{"formula": "Mg2Si", "sg": "#189", "case": "(10-10) facet, 18.2 Å film", "xc": "DFT (r2SCAN)", "computed Eg [eV]": 0.00, "measured": "bulk Mg2Si (Fm-3m): band gap = 0.77 eV (extrapolated to 0 K)"}